PBEsol+D3 run on SnSSe (space group P2/m), 2D sheet, 3 layers finished: electron affinity (EA) = 5.23 eV
DFT-LDA run on Si3GeSn2 (space group P3m1), (11-20) surface, 6.3 Å film, hydrogen-capped finished: electron affinity (EA) = 3.34 eV
DFT (PBE) run on ordered Al0.5Ga0.5Cl3, Pb atom occupying a Ga lattice site in a sheet, 1 in 4 finished: electron affinity (EA) = 6.60 eV
DFT (PBEsol) run on ferroelectric sodium nitrite (0 1 0) surface, 13.6 Å film finished: electron affinity (EA) = 4.25 eV
DFT (PBEsol) run on SnSiO4 (space group Cmmm), (010) surface, 6.4 Å film finished: electron affinity (EA) = 5.94 eV
PBE+D3 run on Al3Ga2P2As3 (0 1 0) surface (space group Cm), 4.0 Å film finished: electron affinity (EA) = 3.72 eV
HSEsol run on WSTe (space group R3m), 2D sheet, 2 layers (remark: doubtful) finished: electron affinity (EA) = 5.55 eV
vdW-DF run on matlockite-type PbFBr, 2D sheet, 2 layers finished: electron affinity (EA) = 4.59 eV
optB86b-vdW run on NaGeI3 (space group P2_1/m), 2D sheet, 1 layer finished: electron affinity (EA) = 3.30 eV
PBE+D3(BJ) run on In2TeSe, sheet (remark: doubtful) finished: electron affinity (EA) = 4.31 eV
hybrid DFT (HSE06) run on In2SbBi (11-20) surface (space group R3m), 4.8 Å film finished: electron affinity (EA) = 3.52 eV
DFT (PBEsol) run on CsKSiF6 (space group F-43m), (110) surface, 12.1 Å film finished: electron affinity (EA) = 1.17 eV
HSE06@PBE run on Al3YN4 (1 0 0) surface (space group C2/m), 9.9 Å film finished: electron affinity (EA) = 2.32 eV
DFT-LDA run on rhombohedral boron nitride, 2D sheet, 4 layers (remark: doubtful) finished: electron affinity (EA) = 2.59 eV; vs experiment: BN (cubic, F-43m): electron affinity = -0.3 eV
DFT-LDA run on Bi3ScS2Se2Te2, 2D sheet (remark: doubtful) finished: electron affinity (EA) = 5.10 eV
DFT (PBE) run on hexagonal zinc telluride (11-20) surface (space group P6_3mc), 6.5 Å film finished: electron affinity (EA) = 3.43 eV; vs experiment: ZnTe (F-43m): electron affinity = 3.5 eV (300 K)
optB88-vdW run on AlBN2, (11-20) film, about 7 Å thick (on the ordered crystal's own axes), with Sc for the outermost Al finished: electron affinity (EA) = 1.68 eV
HSE06@PBE run on ZnCd2MgS4 (11-20) surface (space group P3m1), 6.0 Å film finished: electron affinity (EA) = 3.39 eV
DFT (PBE) run on Mg3HgS3Se (11-20) surface (space group P3m1), 4.1 Å film finished: electron affinity (EA) = 3.51 eV
DFT (r2SCAN) run on Mo2S3Te, sheet finished: electron affinity (EA) = 4.08 eV
DFT-LDA run on rock-salt PbTe (space group Fm-3m), (110) surface, 18.2 Å film finished: electron affinity (EA) = 4.33 eV; vs experiment: PbTe (Fm-3m): electron affinity = 4.6 eV (photoemission)
DFT (PBEsol) run on InTe, sheet finished: electron affinity (EA) = 3.86 eV
DFT-LDA run on Ge2SeTe (space group Cm), (010) surface, 12.1 Å film finished: electron affinity (EA) = 4.43 eV
DFT (PBEsol) run on ordered Zr0.5Ti0.5O2 (1 0 0) surface (space group I-4m2), 7.7 Å film finished: electron affinity (EA) = 3.93 eV